First-principles data

We ran HSE on Cu3AgGa4O8 (space group R-3m) and found that its average volume per atom is 11 Å³ per atom.
When CsRb3Pd2H8 (space group No. 81) is calculated with r²SCAN, the average volume per atom is 22 Å³ per atom.
When HfCoPt2 (space group No. 139) is calculated with GGA-PBEsol, the average volume per atom is 15 Å³ per atom.
When RbPS3 (space group No. 71) is calculated with SevenNet-l3i5+D3(BJ) (machine-learned potential), the average volume per atom is 27 Å³ per atom.
We ran r²SCAN on CoNi (space group No. 164) and found that its average volume per atom is 11 Å³ per atom.
We ran PET-OMat-S (machine-learned potential) on MgZrSc5Sn (space group No. 38) and found that its average volume per atom is 23 Å³ per atom.
We ran MACE-MPA-0 (machine-learned potential) on Mo2Pd10CuAg3 (space group Amm2) and found that its average volume per atom is 16 Å³ per atom.
When NbRu2Zn (space group No. 71) is calculated with PET-OMAD-S (machine-learned potential), the average volume per atom is 14 Å³ per atom.
We ran rigid-ion Morse (force field) on ordered Sr0.75Ca0.25O (space group No. 221) and found that its average volume per atom is 16 Å³ per atom.
When Si8Ge3C3Sn2 (space group No. 6) is calculated with GGA-PBEsol, the average volume per atom is 18 Å³ per atom.
When Nb3C2 (space group P4/mbm) is calculated with PET-MAD-S 1.6 (machine-learned potential), the average volume per atom is 12 Å³ per atom.
When Ca2LaFe3O9 (space group No. 164) is calculated with GGA-PBEsol, the average volume per atom is 11 Å³ per atom.
We ran r2SCAN+D3(BJ) on WZnAl2 (space group No. 119) and found that its average volume per atom is 14 Å³ per atom.
When Sc2Zr2Fe2Si3Ge (space group No. 8) is calculated with MACE-MPA-0 (machine-learned potential), the average volume per atom is 16 Å³ per atom.
When SbAsSSe2 (space group No. 8) is calculated with r2SCAN+D4, the average volume per atom is 25 Å³ per atom.
When Cu3VSe2S2 (space group Cmm2) is calculated with r²SCAN, the average volume per atom is 21 Å³ per atom.
When beta-PtO2 (space group Pnnm) is calculated with GGA-PBEsol, the average volume per atom is 11 Å³ per atom.
When PdPtNi2Sn4 (space group No. 99) is calculated with GGA-PBEsol, the average volume per atom is 18 Å³ per atom.
When LuLi5 (space group C2/m) is calculated with r²SCAN, the average volume per atom is 22 Å³ per atom.
When Ca2LaTaO6 (space group C2/m) is calculated with SevenNet-0 (machine-learned potential), the average volume per atom is 15 Å³ per atom.
We ran PET-OMat-S (machine-learned potential) on Co12CuPd3 (space group No. 187) and found that its average volume per atom is 12 Å³ per atom.
We ran GGA-PBEsol on HfTiGaSi2 (space group Cm) and found that its average volume per atom is 16 Å³ per atom.
When Nb8Ru (space group No. 139) is calculated with PET-OMat-S (machine-learned potential), the average volume per atom is 18 Å³ per atom.
We ran GGA-PBEsol on ordered Sn0.5Si0.5O2 (space group No. 65) and found that its average volume per atom is 10 Å³ per atom.
When PtAg5 (space group No. 189) is calculated with PET-OMAD-S (machine-learned potential), the average volume per atom is 16 Å³ per atom.
Experimentally, InBi (P4/nmm) has a volume of 29.88 Å³/atom (diffraction). We ran PET-MAD-S 1.6 (machine-learned potential) on wurtzite InBi and found that its average volume per atom is 38 Å³ per atom.
We ran GGA-PBEsol on LiAgCdGeSe3Te (space group No. 1) and found that its average volume per atom is 26 Å³ per atom.
We ran PET-OMAD-S (machine-learned potential) on Sr5Ca2 (space group No. 15) and found that its average volume per atom is 49 Å³ per atom.
When PdIn4 (space group P4/nbm) is calculated with LDA, the average volume per atom is 22 Å³ per atom.
When Rh12TiAl3 (space group No. 42) is calculated with GGA-PBEsol, the average volume per atom is 14 Å³ per atom.
We ran r²SCAN on Ni3Cu5 (space group No. 65) and found that its average volume per atom is 11 Å³ per atom.
When Mg2Hg2STe3 (space group Pm) is calculated with r²SCAN, the average volume per atom is 32 Å³ per atom.